We ran r2SCAN on beta-Fe2PO5 (uniaxial strain ∥ [001]: +1.6%, transverse dimensions constant) and found that its DOS within ~0.4 eV of EF is 0.134 states/eV per atom, its maximum spin magnetic moment on a single atom is 3.903 μB, its E(ε) − E(0) is 1.679 meV/atom and its uniaxial stress (tension positive) is 3.517 GPa. Measurements on unstrained Fe2PO5 (Pnma) find an ordered moment of 4.22 μB (for Fe, the larger of two iron sites, at 12.1 K).